Simulation summary

| Crystal | Space group | System | Method | Volume [Å³ per atom] | expt. |
|---|---|---|---|---|---|
| orthorhombic HfZr3O8 | Pmm2 | +3% biaxial strain in the (010) plane | PBEsol | 11.5 | - |
| cubic NiCr2O4 | - | +3% biaxial strain in the (001) plane | r2SCAN | 10.3 | unstrained NiCr2O4 (Fd-3m): volume = 10.24 Å³/atom (302 K, diffraction) |
| zinc-blende GaSb | F-43m | +2% uniaxial strain along [110] | MACE-MPA-0 (machine-learned potential) | 30.1 | - |
| zincblende MgTe | - | - | AM05 | 33.8 | MgTe (P63mc): volume = 32.42 Å³/atom (diffraction) |
| monoclinic AlGa3O6 | Cm | - | PBE | 10.6 | - |
| Cs2LiAlI6 | P4/mmm | - | PET-MAD-S 1.6 (machine-learned potential) | 40.1 | - |
| orthorhombic Al2PAs | Pmn21 | - | GFN1-xTB (tight binding) | 21.5 | - |
| orthorhombic FeCo2Pt | Pmm2 | +0.8% uniaxial strain along [010] | PBEsol | 12.0 | - |